First-principles data

We ran hybrid DFT (HSE06) on orthorhombic La2CoO4 and found that its calculated bandgap energy is 3.07 eV. In the lab, Sr2GaSbO6 (I4/m) shows a band gap of 3.52 eV (powder, 295 K, diffuse reflectance). When Sr2GaSbO6 in R-3 is calculated with hybrid DFT (HSE06), the calculated bandgap energy is 3.36 eV.